Simulation summary

formula; symmetry; case; method; remark; result; observed
rhombohedral InScN2; R-3m; -; PET-MAD-S 1.6 (machine-learned potential); -; volume 11.9 Å³/atom; -
Pd2Fe3; R-3m; -; MACE-MPA-0 (machine-learned potential); -; formation energy 0.05 eV/atom; -
ZrSiS; P4/nmm; +1.6% uniaxial strain along [100]; HSE06 hybrid DFT; -; calculated band gap 0.00 eV; unstrained ZrSiS (tetragonal layered, P4/nmm): band gap = 0 eV (metallic, no gap)
Fe7CoMnNi5; P4mm; -; DFT (PBEsol); doubtful; "density of states within about 0.4 eV of the Fermi level 1.021 states/eV per atom; spin polarisation near the Fermi level -12.35 %; largest spin moment on one atom 2.500 μB"; -
orthorhombic Ge2SSe; Amm2; -; rVV10; doubtful; hole mass (harmonic mean over directions) 0.147 m_e; -
rhombohedral Mn2SeTe; R-3m; [11-20]–[1-100] shear strain: +2.4%; DFT (PBE); -; calculated smallest direct gap 0.428 eV; Mn2SeTe (alloy, P63mc): band gap = 2.7 eV (film, UV-visible optical transmission)
orthorhombic Sn2Cu3Ni3; Pmm2; -; r2SCAN meta-GGA; -; density of states within about 0.2 eV of the Fermi level 0.492 states/eV per atom; -
trigonal GaInPAs; P3m1; -; PBE+D3(BJ); -; calculated band gap 0.31 eV; -
SnSi5C6; P3m1; at 4.5 GPa; PET-OMat-S (machine-learned potential); -; lowest optical phonon at the zone centre (negative if imaginary) 86.86 cm⁻¹; -
trirutile Ta2CoO6; -; AFM stacking of FM (001) layers; r2SCAN meta-GGA; -; volume 11.4 Å³/atom; Ta2CoO6 (P42/mnm): volume = 11.43 Å³/atom (diffraction)
rhombohedral GaZnScO4; R3m; -; DFT-LDA; -; formation energy -2.70 eV/atom; -
B20 CoSi; P213; -; PET-MAD-S 1.6 (machine-learned potential); without LO-TO splitting; highest zone-center phonon frequency 439 cm-1; highest zone-centre phonon = 423.4 cm⁻¹ (B20 cubic, single crystal, 40 K, inelastic neutron scattering)
orthorhombic NiCoSi2; Pmn21; biaxial ε∥ = +1%, (100) plane; PET-OMat-S (machine-learned potential); -; "energy relative to the unstrained cell 1.171 meV/atom; mean in-plane stress, positive in tension 1.695 GPa"; -
ZrTiSi2; Pmn21; +3% uniaxial strain along [100]; r2SCAN meta-GGA; -; density of states within about 0.2 eV of the Fermi level 0.267 states/eV per atom; -
trigonal GaIn5N6; P3m1; biaxial ε∥ = -3%, (0001) plane; GFN1-xTB (tight binding); -; volume 15.9 Å³/atom; -
monoclinic VTa3O10; Pm; biaxial ε∥ = -0.75%, (100) plane; DFT (PBEsol); -; "lattice constant a 3.905 Å; lattice constant b 3.755 Å; lattice constant c 12.60 Å; density 6.777 g/cm³; mean distance to the nearest neighbour 1.834 Å; longest distance from Ta to its first shell of neighbours 2.213 Å"; -
SnSi2O6; C222; -; DFT (PBE); -; volume 16.4 Å³/atom; -
tetragonal SnCsI2Br; P4/mmm; +2.4% biaxial strain in (001), no Poisson relaxation; MACE-MPA-0+D3(BJ) (machine-learned potential); -; "energy relative to the unstrained cell 7.287 meV/atom; mean in-plane stress, positive in tension 1.031 GPa"; -
LiCrO2; C2/m; -; RPBE; doubtful; mean electron effective mass 1.80 m_e; -
orthorhombic In2Ba2O5; Pmm2; -; r2SCAN meta-GGA; -; calculated smallest direct gap 1.956 eV; In2Ba2O5 (Ima2): optical gap = 2.94 eV (at an unstated temperature, by diffuse reflectance spectroscopy, on a polycrystal)
trigonal SrBaSi4; P-3m1; -; PET-OMat-S (machine-learned potential); without LO-TO splitting; highest zone-center phonon frequency 402 cm-1; -
orthorhombic Mo2W; Fmmm; [001] axis strained by +2%, remaining dimensions unchanged; EAM (force field); -; "energy relative to the unstrained cell 8.821 meV/atom; uniaxial stress, positive in tension 8.789 GPa"; -
InSbSTe2; -; ultrathin sheet; DFT (PBE); doubtful; electron affinity 5.31 eV; -
rock-salt YSe; -; -; DFT (PBE); -; calculated band gap 0.00 eV; band gap = 0 eV (a metal, no gap)
rhombohedral NiPt2Co; R3m; -; DFT (PBEsol); -; "lattice constant a 2.662 Å; lattice constant c 25.54 Å; density 16.14 g/cm³; mean distance to the nearest neighbour 2.515 Å"; -
cubic Zn3Au; Pm-3m; -; PW91; -; lowest optical phonon at the zone centre (negative if imaginary) 98.74 cm⁻¹; -
PtPdSi; P-62m; -1.5% biaxial strain in the (0001) plane; DFT (PBE); -; lowest optical phonon at the zone centre (negative if imaginary) 55.52 cm⁻¹; -
monoclinic Ir3PtGeSi3; Pm; [010] axis strained by +2.4%, remaining dimensions unchanged; DFT (PBE); -; density of states within about 0.2 eV of the Fermi level 0.306 states/eV per atom; -
monoclinic W4SeS7; Cm; biaxial ε∥ = -1.6%, (100) plane; GFN1-xTB (tight binding); doubtful; hole mass (harmonic mean over directions) 0.759 m_e; -
rhombohedral Sn2SeTe; R-3m; -; rSCAN; -; calculated band gap 0.00 eV; -
GeBi2S2Te2; R3m; -; DFT-LDA; -; formation energy -0.03 eV/atom; -
trigonal PbCa2F6; P-3m1; biaxial ε∥ = -0.5%, (11-20) plane; DFT (PBE); -; volume 15.2 Å³/atom; -